Formula; Space group; System; observed; Functional; Remark; Result
La3Al11; C2/m, monoclinic; neutral aluminum vacancy (V_Al) (10-fold site), 28-atom supercell, Al-rich conditions; -; DFT (PBEsol); -; E_f 1.13 eV
Ni2GeSi; Pmc21; (010) surface, 11.2 Å film; -; DFT (PBEsol); -; surface energy γ 2.25 J m⁻²
ordered CdCl1.5Br0.5; P3m1, trigonal; selenium at the bromine position (Se_Br), 1/4 substitution; -; PBE+D3(BJ); -; "lattice parameter a 3.859 angstrom; lattice parameter c 12.06 angstrom; doped-site bond distance d_avg, averaged over the 3 nearest neighbours 2.725 angstrom; relative change in mean atomic volume -0.365 %"
ordered Sb2Se1.5Te1.5; P-1, triclinic; sulfur at the selenium position (S_Se) (6-fold site), 1/9 substitution; -; PBE+D3(BJ); -; ΔE_sub -0.06 eV
β-quartz BeF2; -; copper at the beryllium position (Cu_Be), 1/9 substitution; -; PBE0; doubtful; calculated maximum bandgap in the neighbourhood of the Fermi energy 5.803 eV
LaIrP; I41md; (110) surface, 7.3 Å film; -; PET-OMat-S (machine-learned potential); -; surface energy γ 1.02 J m⁻²
ordered Ta0.5Nb0.5Tc; -; (110)-oriented slab, ≈9 Å thick, Ta → Ti substitution at the outermost Ta sites; -; DFT (PBE); -; calculated band-gap energy 0.00 eV
Zr2CN; P4/mmm, tetragonal; -; -; r2SCAN+rVV10; -; average DOS within approximately ±0.4 eV of the Fermi level 0.245 states/eV per atom
corundum V2O3; R-3c, rhombohedral; (0001) face, t_film = 4.7 Å; bulk V2O3 (monoclinic, antiferromagnetic insulator, C2/c): band gap = 0.75 eV (single crystal, optical conductivity); RPBE; -; calculated band-gap energy 0.00 eV
CoPtCu; P3m1; (11-20) surface, 6.6 Å film; -; DFT (PBEsol); -; "average nearest-neighbour interatomic distance 2.433 angstrom; separation of the film's two opposite outermost atomic planes 5.301 angstrom; shortest interatomic distance d_min 2.304 angstrom"
corundum-type In2O3; R-3c; -; band gap = 3.0 eV (corundum type, approximate); HSE06@PBE; -; calculated band-gap energy 2.64 eV
InSb; -; (110)-oriented slab, ≈12 Å thick, Sb → P substitution at the outermost Sb sites; -; DFT (PBEsol); -; E_vac − E_VBM 4.77 eV
ordered Sb2S1.5Te1.5; C2/m, monoclinic; (010) face, t_film = 4.1 Å; -; DFT (r2SCAN); -; calculated band-gap energy 1.52 eV
ordered Mo0.5W0.5FeGa2Ge2; I-42m, tetragonal; -; -; DFT (LDA); -; formation enthalpy -0.03 eV per atom
ordered AgGaS1.5Te0.5; P1, triclinic; -; -; HSE06@PBE; -; calculated band-gap energy 1.69 eV
Hf4PtS8Se2; Cm, monoclinic; -; -; PET-MAD-S 1.6+D3(BJ) (machine-learned potential); without LO-TO splitting; highest-frequency Γ mode without LO–TO splitting 330 cm⁻¹
ordered Hf0.25Zr0.25Ti0.5N; P-1, triclinic; bismuth at the titanium position (Bi_Ti), 1/8 substitution; -; DFT (r2SCAN); -; "lattice parameter a 3.174 angstrom; b-axis length 5.455 angstrom; lattice parameter c 5.495 angstrom; doped-site bond distance d_avg, averaged over the 6 nearest neighbours 2.355 angstrom; relative change in mean atomic volume 4.649 %"
Sn3CSi8; C222, orthorhombic; -; -; DFT (PBEsol); -; formation enthalpy 0.22 eV per atom
HfSnS4; Imma, orthorhombic; -; -; GLLB-SC; -; electron effective mass m* 0.32 mₑ
α-GeS; -; ultrathin sheet, 2L; -; rev-vdW-DF2; -; cleavage energy 0.50 J m⁻²
LiPd2Sn; Fm-3m, cubic; neutral palladium vacancy (V_Pd), cell size N_atoms = 32; -; DFT (r2SCAN); -; "average outward movement of the atoms coordinating the defect site -0.089 angstrom; largest displacement of a host atom 0.123 angstrom"
ScAlO3; R3c, rhombohedral; (11-20) face, t_film = 5.1 Å; -; DFT (PBE); -; conduction band minimum below the vacuum level 2.65 eV
Ca2NH; P-3m1, trigonal; (10-10) face, t_film = 12.0 Å; -; HSE06@PBE; -; calculated band-gap energy 1.47 eV
IrCo2Ni; P21/m, monoclinic; (100) face, t_film = 10.3 Å; -; DFT (PBE); -; surface energy γ 2.52 J m⁻²
ScBiSb2Te6; Cm, monoclinic; -; -; DFT (LDA); doubtful: it includes the strain energy of another functional's geometry; formation enthalpy -0.36 eV per atom
YSc2AlN4; P2/m; -; -; DFT (PBE); -; mean atomic volume 11.7 Å3/atom
hexagonal Laves phase HfAl2; -; (10-10) face, t_film = 13.5 Å; -; DFT (PBEsol); -; "average nearest-neighbour interatomic distance 2.716 angstrom; separation of the film's two opposite outermost atomic planes 12.55 angstrom; shortest interatomic distance d_min 2.460 angstrom"
ordered Sc0.75Ga0.5Al0.75BN3; P3, trigonal; -; -; optB86b-vdW; doubtful: it includes the strain energy of another functional's geometry; energy relative to the composition-weighted average of ScGa2AlN4 and ScB2AlN4 in their P3m1 forms -18.26 meV per atom
Hf2ZrGa; Pmm2, orthorhombic; -; -; PET-OMat-S (machine-learned potential); -; mean atomic volume 20.8 Å3/atom
Si2COS; Cc, monoclinic; -; -; DFT (PBE); -; mean atomic volume 16.2 Å3/atom
ordered Ba0.5Sr1.5AlNbO6; I4mm, tetragonal; -; -; DFT (PBEsol); doubtful; electron effective mass m* 0.40 mₑ
HfMoN2; P-6m2, hexagonal; -; -; DFT (PBEsol); -; elastic-constant Debye temperature TD 504.1 K